crystal  symmetry  case  measured  method  remark  result
Al$_{3}$C$_{3}$Lu  P6$_{3}$/mmc  V$_\text{Lu}^{0}$ center, 56-atom simulation cell  -  r2SCAN+D3(BJ)-ATM  -  theoretical largest energy gap near the Fermi level 0.508 eV; theoretical E$_{LUMO}$ − E$_{HOMO}$ 0.000 eV
IrO$_{4}$Rb$_{3}$  I4/mmm  Pt$_\text{Ir}$ center, 1-in-4 replacement  -  HSEsol  -  theoretical largest energy gap near the Fermi level 1.503 eV; theoretical E$_{LUMO}$ − E$_{HOMO}$ 1.503 eV; maximum atom-resolved spin moment 1.024 μ_B
wolframite-type MgWO4  P2/c  -  band gap 4.95 eV (77 K, excitation threshold of thermally stimulated luminescence)  PBE0@PBE  -  theoretical largest energy gap near the Fermi level 5.855 eV; theoretical E$_{LUMO}$ − E$_{HOMO}$ 5.855 eV
orthorhombic perovskite cadmium metastannate  -  Se$_\text{O}$ center (3-fold site), 8.33% Se substitution  undoped CdSnO3 (Pnma): band gap 3.0 eV (powder)  GW (G0W0@PBE)  -  theoretical largest energy gap near the Fermi level 0.941 eV; theoretical E$_{LUMO}$ − E$_{HOMO}$ 0.941 eV
Bi$_{4}$STe$_{5}$  P1  Cd$_\text{Bi}$ center (site 4 of 4), 1-in-12 replacement  -  HSE06+D3(BJ)  -  theoretical largest energy gap near the Fermi level 0.877 eV; theoretical E$_{LUMO}$ − E$_{HOMO}$ 0.000 eV
stannite copper cadmium germanium selenide  -  -  band gap 1.2 eV (tetragonal stannite, single crystal, 300 K, optical absorption)  DFT-HSE06  doubtful  theoretical largest energy gap near the Fermi level 0.849 eV
Pb$_{4}$Se$_{3}$Sn$_{4}$Te$_{5}$  Cm  V$_\text{Pb}^{0}$ center (site 1 of 3), 32-atom simulation cell  -  DFT-HSE06  -  theoretical largest energy gap near the Fermi level 0.414 eV; theoretical E$_{LUMO}$ − E$_{HOMO}$ 0.126 eV
Cl$_{3}$Li$_{6}$N  P-3m1  Se$_\text{Cl}$ center (site 1 of 2), 1-in-12 replacement  -  DFT-HSE06  doubtful  theoretical largest energy gap near the Fermi level 3.699 eV; total spin moment per cell 0.000 μ_B; maximum atom-resolved spin moment 0.000 μ_B